When tetragonal Mn4P2U(001) surface (P4_2/mnm) (3.6 Å thick layer) is calculated with PBEsol (remark: doubtful), the magnetic moment is 0.5 μ_B/atom.
When the (101) surface of Ru2CoAl2 (I4/mmm) (9.0 Å film) is calculated with PBEsol, the magnetic moment is 0.4 μ_B/atom.
When Mn4Fe8CoNi (C2) is calculated with r2SCAN, the magnetic moment is 2.8 μ_B/atom.
We ran LDA on β-iron monoboride (Pnma) and found that its magnetic moment is 0.6 μ_B/atom. Experiment gives it a saturation moment per atom of 0.549 μB (powder, magnetometry).
When cubic MnRhSb(110) surface (F-43m) (8.5 Å thick layer) is calculated with vdW-DF2, the magnetic moment is 1.3 μ_B/atom.
We ran sX-LDA on hexagonal AgPbPr (P6_3mc) (remark: not the ground state) and found that its magnetic moment is 0.7 μ_B/atom.
When tetragonal Fe3MnNi (I4mm) is calculated with HSE06, the magnetic moment is 2.6 μ_B/atom.
When orthorhombic C3CrTaZr(010) surface (Imm2) (6.7 Å thick layer) is calculated with r2SCAN+rVV10, the magnetic moment is 0.4 μ_B/atom.